Benchmark for KAuS5 (Ibam)

Volume. Calculations give 27.78 Å³/atom with DFT-PBE, 25.62 Å³/atom with DFT (r2SCAN), 28 Å³/atom with PET-OMat-S (machine-learned potential) and 24.28 Å³/atom with r2SCAN+rVV10. Experiment gives 24.59 Å³/atom (diffraction).